Calculations on potassium substituting for barium in BaBi₂O₆ (P3̄1m) with the study of a defect (r2SCAN, against HSE06's band edges, with one trapped carrier's self-interaction removed) yield a defect's formation energy in mid-gap, under the growth that favours it of 2.01 eV. Calculations on Pd₆CuZn₂ (P4₂/mnm) with DFT (r2SCAN) yield a calculated band gap of 0.00 eV. With DFT (r2SCAN), we obtain for a neutral copper vacancy in Cu₃BS₄ (I4̄2m) a change of the net moment by a vacancy of 0.00 μB. With DFT (r2SCAN), we obtain for SmNiO₃ (Pnma) an energy of formation of -2.49 eV/atom. With DFT-PBEsol, we obtain for BaPb3-type YAl₃ an energy of formation of -0.45 eV/atom. Experiment gives YAl3 (P63/mmc) a formation enthalpy of -185.6 kJ/mol (Calvet calorimetry). Calculations on Zn₂Ge₂AsP₃ (C2) with r2SCANh yield a calculated band gap of 1.84 eV. Calculations on Li₂Mn₃F₈ (P4₃32) with r2SCAN+U (remark: the magnetic order is undecided) yield a net moment of 1.15 μB/atom. With HSE06+D3, we obtain for GeAs₂Se₄ (R3̄m) a volume of 21.6 Å³/atom.